Computed values

TiWCuAl in #216 by PBEsol -> ρ_calc 9.276 g/cm³, average distance from each atom to its closest neighbor 2.656 Å, lattice parameter a 6.134 Å, average of the 8 shortest interatomic distances from the Cu site 2.656 Å
hexagonal WC in #187, +1.2% strain applied along the [0001] axis by PBE -> V/N 11 Å^3/atom; vs expt.: unstrained WC (P-6m2): volume 10.32 Å³/atom (diffraction)